DFT results

Task: estimate the HSEsol result for HgMo₂Te₄ (P3̄m1).
Answer: calculated band gap 1.23 eV

Q: What does DFT (r2SCAN) give for a neutral Bi-site vacancy (V(Bi)) in Bi₂Nb₃S₆ (P6₃/mcm)?
A: The change of the net moment by a vacancy is 0.00 μB.

Task: estimate the G0W0 from r2SCAN result for Ba₃In₈Al₆Si₆O₃₅F₂ (C2).
Answer: calculated excess of the least direct gap over the band gap by G0W0, before the exciton 0.00 eV

Task: estimate the DFT (r2SCAN) result for LiNi₈Ga₃O₁₆ (Pm).
Answer: largest atomic moment 1.68 μB, magnetisation 0.26 T, size of the spin polarisation at Fermi level 100 % and lead of parallel spins over the best other order -96 meV per magnetic atom

Q: What does DFT (r2SCAN) give for LaIrC₂ (P4₁)?
A: The shear modulus is 65 GPa and the Young's modulus is 172 GPa.

Q: What does r2SCAN+rVV10 give for CsLi₂Ba₂Pt₂ (I4/mmm)?
A: The formation energy is -0.43 eV per atom.

Task: estimate the hybrid DFT (HSE06) result for Mg₁₅Ga₄O₂₁ (Cm).
Answer: calculated band gap 4.94 eV

Q: What does the study of a defect in HSE06 (with r2SCAN's lattice and size correction) give for a Si substitutional on P (Si(P)) in GaAl₂P₃ (Cmc2₁)?
A: The defect's acceptor level by HSE06, above the valence-band top is 0.49 eV and the defect's deepest level by HSE06, from the nearer band edge is 0.49 eV.

Q: What does DFT (r2SCAN) give for the (0001) surface of Ti3Co4Ga (R-3m)?
A: The work function is 4.60 eV.

Q: What does r2SCAN+rVV10 give for CsCu2ZnGe (P4/nmm)?
A: The bulk modulus is 21 GPa.

Task: estimate the DFT (r2SCAN) result for DyRh₂B₂(105) surface (I4/mmm).
Answer: surface energy 1.91 J/m²

Task: estimate the DFT (r2SCAN) result for Cu₉Hg₄Be₃Ge₄Te₂₀ (I4̄).
Answer: formation energy -0.17 eV per atom

Q: What does r2SCAN+U give for YbCo7F16 (C2)?
A: The calculated band gap is 0.00 eV.

Task: estimate the r2SCAN+rVV10 result for Ac₂MgSiN₄ (I4̄).
Answer: shear modulus 36 GPa and Young's modulus 98 GPa

Q: What does optB88-vdW give for Ta4S (P4/nmm)?
A: The density is 14.16 g/cm³, the energy above competing phases is 22 meV/atom and the states at Fermi level is 0.69 per eV per atom.

Q: What does DFT (r2SCAN) give for the (110) surface plane of fluor-topaz (Al₂SiO₄F₂)?
A: The surface energy is 1.31 J/m².

Task: estimate the DFT (r2SCAN) result for Ho₄GaSbS₉(010) surface (Aea2).
Answer: adsorption energy of whole H2 in r2SCAN -0.21 eV

Task: estimate the DFT (r2SCAN) result for La₄CuSb₄ (P4̄3m).
Answer: density 6.41 g/cm³, energy above competing phases 48 meV/atom, cohesive energy 4.62 eV/atom and states at Fermi level 0.27 per eV per atom

Task: estimate the r2SCAN+rVV10 result for Ba₃AlAs₃ (Cmce).
Answer: density 4.86 g/cm³, energy above competing phases -43 meV/atom and cohesive energy 4.09 eV/atom
As measured, it has a density of 4.87 g/cm³ (orthorhombic, 200 K, from X-ray cell).

Q: What does DFT (r2SCAN) give for Rh₃In₃Bi₄(111) surface (Im3̄m) (slab: large)?
A: The adsorption energy of H by r2SCAN is -0.18 eV, the adsorption energy of CO by r2SCAN is -1.92 eV and the adsorption energy of H less that of CO by r2SCAN is 1.74 eV.

Task: estimate the DFT (r2SCAN) result for PuMo₆S₈ (R3̄).
Answer: magnetic moment 0.00 μB per atom

Q: What does hybrid DFT (HSE06) give for cadmium hydroxide chloride (R3m)?
A: The calculated band gap is 4.02 eV.

Task: estimate the a hybrid's calculation of manganese's light (HSE06 ΔSCF on r2SCAN+U's structure, scaled to measurement) result for ordered Mg₀.₇₅Zn₀.₂₅O (I4/mmm).
Answer: energy of Mn²⁺'s emission 1.65 eV

Task: estimate the DFT (r2SCAN) result for Ti6Ru7Be (R-3).
Answer: calculated band gap 0.00 eV

Q: What does DFT (r2SCAN) give for hexagonal yttrium monoaluminate (P6₃/mmc)?
A: The calculated band gap is 4.37 eV.

Q: What does DFT (r2SCAN) give for the (211) surface of Sc4Cu3Ag (Im-3m)?
A: The surface energy is 1.49 J/m².

Task: estimate the DFT (r2SCAN) result for the (210) surface of NaRh2Al (Fm-3m).
Answer: surface energy 0.88 J/m²

Q: What does r2SCAN+rVV10 give for Y₃NTe₃ (P2₁/c)?
A: The volume is 28.1 Å³ per atom.

Task: estimate the DFT (r2SCAN) result for VWSb (P4/nmm).
Answer: formation energy -0.05 eV per atom

Q: What does DFT (r2SCAN) give for Cu₃Ta₄O₁₂ (C2/m)?
A: The formation energy is -2.35 eV per atom.

Task: estimate the DFT (r2SCAN) result for Sc₄Mg₁₁Si (P6̄m2).
Answer: shear modulus 26 GPa and Young's modulus 65 GPa

Q: What does DFT (r2SCAN) give for the (011) surface of Sr11CaGdBi11Cu12S36 (Pm)?
A: The surface energy is 0.40 J/m².